Computed values

## gray antimony (Sb)
BEEF-vdW results
longitudinal sound velocity: 2.77 km s⁻¹
shear sound velocity: 1.64 km s⁻¹
Debye temperature: 154 K
observed: longitudinal speed of sound 3.4 km/s (solid, probably near melting point), transverse speed of sound 1800 m/s (295 K), Debye temperature 200 K (calorimetric, heat capacity Debye fit)

## rock-salt holmium nitride
LDA results
remark: 4f levels left out
computed band gap: 0.00 eV
observed: HoN (Fm-3m): smallest direct gap 1.48 eV (film, optical spectroscopy)

## γ'-MoC (P63/mmc)
r²SCAN results
E<sub>coh</sub>: 6.54 eV atom⁻¹

## Ca<sub>5</sub>(BO<sub>3</sub>)<sub>3</sub>F (Cm, monoclinic)
BEEF-vdW results
average volume per atom: 13.1 Å³ per atom
observed: volume 12.59 Å³/atom (diffraction)

## AlB2-type YB2 (P6/mmm)
PBE0 results
formation energy per atom: -0.60 eV atom⁻¹

## NdFeO<sub>3</sub> (neodymium orthoferrite) (Pnma, orthorhombic)
rVV10 results
remark: 4f levels left out
computed minimum direct band gap: 0.54 eV
observed: optical gap 2.06 eV (orthorhombic)

## beta-gallium oxide (C2/m, monoclinic)
BLYP results
bulk elastic modulus: 146 GPa
observed: bulk modulus 202 GPa (β)

## Ge (germanium)
vdW-DF2 results
lattice parameter along the a axis: 5.961 Å
observed: a = 5.66 Å (diamond, 300 K)